Calculated properties

r2SCAN meta-GGA predicts that BeAg2SnTe4 (beryllium silver tin telluride) (space group Ama2) has a configurational energy (I-42m ordering taken as zero) of 15.50 meV atom⁻¹.

HSE06 hybrid DFT gives BeAs2 (space group C2/c) (at 4 GPa) a theoretical E_gap of 1.01 eV.

HSE06+D3 gives IrSeF (space group P3m1) (keeping the IrSF lattice) a theoretical direct band gap of 3.039 eV, a VRH shear modulus G of 32.00 GPa, an aggregate Young's modulus Y (VRH) of 83.98 GPa, a stiffness matrix element C11 of 199.6 GPa, a stiffness matrix element C12 of 79.58 GPa and a stiffness matrix element C13 of 45.83 GPa.

In experiments on unstrained Mn2AlB2 (Cmmm), the volume is 9.35 Å³/atom (diffraction). SevenNet-0 (machine-learned potential) predicts that Mn2AlB2 MAB phase (-2.4% (100) biaxial strain) has a mean atomic volume of 9.0 Å3/atom.

r2SCAN meta-GGA gives Ga2Al4AsSb5 (space group P3m1) a ΔEf of -0.28 eV per atom.

B1WC predicts that Sr6SnO8 (strontium tin oxide) (space group Fm-3m) has a mean atomic volume of 17.0 Å3/atom.

In experiments on unstrained AgAlSe2 (I-42d), the band gap is 2.5 eV. HSE03 gives chalcopyrite AgAlSe2 (+1% [001] uniaxial strain, lateral dimensions fixed) a theoretical E_gap of 2.09 eV.

r2SCAN meta-GGA predicts that VSnTeS2Se (space group Cm) (keeping the NbSnTeS2Se lattice) has a DOS within ~0.4 eV of EF of 0.461 states/eV per atom, a near-EF spin polarization of 42.24 % and a maximum spin magnetic moment on a single atom of 1.409 Bohr magnetons.